r²SCAN run on Sr2MgPtO6 (space group R-3) finished: volume = 12.3 Å³ per atom
r²SCAN run on Sr2Mn3Bi2O2 (space group I4/mmm) finished: volume = 20.8 Å³ per atom
r²SCAN run on olivine-type Mg2GeSe4 finished: volume = 24.0 Å³ per atom
r²SCAN run on BaPuO3 (space group Pnma) finished: volume = 16.9 Å³ per atom [experiment: volume 16.84 Å³/atom (diffraction)]
r2SCAN+rVV10 run on ordered Sr0.5Ca0.5S (space group R-3m) finished: volume = 25.0 Å³ per atom
r²SCAN run on Pt2Sc2O7 (space group Fd-3m) finished: volume = 10.9 Å³ per atom
r²SCAN run on La3Ga5O12 (space group Ia-3d) finished: volume = 12.7 Å³ per atom
r2SCAN+rVV10 run on Sb2Se2S (space group R-3m) finished: volume = 26.2 Å³ per atom
r²SCAN run on Ca2VO4Cl (space group Pbcm) finished: volume = 15.5 Å³ per atom [experiment: volume 15.56 Å³/atom (diffraction)]
r2SCAN+U run on Sr6NiRu2O12 (space group C2/m) finished: volume = 13.7 Å³ per atom
r²SCAN run on Ca5Ge2N6 (space group C2/c) finished: volume = 15.0 Å³ per atom
r²SCAN run on LaAu3Sc4O12 (space group Im-3) finished: volume = 12.1 Å³ per atom